First-principles data

Calculations on ZrSr6O8 in No. 225 with an estimate of Ce³⁺'s light (PBEsol ΔSCF and a learned potential's force constants) yield a Ce(III) luminescence Stokes shift (est.) of 0.28 eV and an est. emission FWHM per band (Ce³⁺ doublet, 300 K) of 216 meV.

Calculations on Sr3(BO3)2 in R-3c with an estimate of Ce³⁺'s light (PBEsol ΔSCF and a learned potential's force constants) yield a Ce(III) luminescence Stokes shift (est.) of 0.30 eV and an est. emission FWHM per band (Ce³⁺ doublet, 300 K) of 219 meV.

Calculations on Rb2LiLaH6 in Fm-3m with an estimate of Ce³⁺'s light (r2SCAN+U ΔSCF and a learned potential's force constants) yield a Ce(III) luminescence Stokes shift (est.) of 0.23 eV and an est. emission FWHM per band (Ce³⁺ doublet, 300 K) of 284 meV.

Calculations on Al2SrLi2O2N2 in No. 84 with an estimate of Ce³⁺'s light (r2SCAN+U ΔSCF and a learned potential's force constants) yield a Ce(III) luminescence Stokes shift (est.) of 0.11 eV and an est. emission FWHM per band (Ce³⁺ doublet, 300 K) of 139 meV.

Calculations on Sr2BaSiO5 in No. 140 with an estimate of Ce³⁺'s light (r2SCAN+U ΔSCF and a learned potential's force constants) yield a Ce(III) luminescence Stokes shift (est.) of 0.43 eV and an est. emission FWHM per band (Ce³⁺ doublet, 300 K) of 266 meV.

Calculations on Be2Y2CaP4ON10 in No. 100 with an estimate of Ce³⁺'s light (PBEsol ΔSCF and a learned potential's force constants) yield a Ce(III) luminescence Stokes shift (est.) of 0.23 eV and an est. emission FWHM per band (Ce³⁺ doublet, 300 K) of 213 meV.

With an estimate of Ce³⁺'s light (PBEsol ΔSCF and a learned potential's force constants), we obtain for Al2Sr3Si3O12 in No. 230 a Ce(III) luminescence Stokes shift (est.) of 0.21 eV and an est. emission FWHM per band (Ce³⁺ doublet, 300 K) of 197 meV.

With an estimate of Ce³⁺'s light (PBEsol ΔSCF and a learned potential's force constants), we obtain for Mg2Ba3K2H12 in No. 166 a Ce(III) luminescence Stokes shift (est.) of 0.23 eV and an est. emission FWHM per band (Ce³⁺ doublet, 300 K) of 291 meV.